Simulation summary

SrAgTeBr [R-3m] by r2SCAN+rVV10 shifted to the HSE06 gap => refractive index in the long-wavelength limit 2.34, high-frequency dielectric constant ε∞ 5.46, refractive index at 589 nm 2.52, long-wavelength birefringence 0.041, birefringence Δn at 589 nm 0.085, direct optical absorption onset E_onset at 1 μm⁻¹ 2.54 eV
C₁₄H₁₀N₂O [P1̄] by r2SCAN+rVV10 shifted to the HSE06 gap => refractive index in the long-wavelength limit 1.89, high-frequency dielectric constant ε∞ 3.56, refractive index at 589 nm 1.97, long-wavelength birefringence 0.519, birefringence Δn at 589 nm 0.618, Abbe no. 13
CN [Pnnm] by r2SCAN shifted to the HSE06 gap => refractive index in the long-wavelength limit 2.16, high-frequency dielectric constant ε∞ 4.68, refractive index at 589 nm 2.19, long-wavelength birefringence 0.133, birefringence Δn at 589 nm 0.137, Abbe no. 60; vs experiment: CN (Pbca): refractive index = 1.462 (film, at 670 nm, 100 K, two-laser interferometry)
K₃Ca₂NbO₆ [C2/m] by r2SCAN shifted to the HSE06 gap => refractive index in the long-wavelength limit 1.85, high-frequency dielectric constant ε∞ 3.43, refractive index at 589 nm 1.89, long-wavelength birefringence 0.043, birefringence Δn at 589 nm 0.046, Abbe no. 33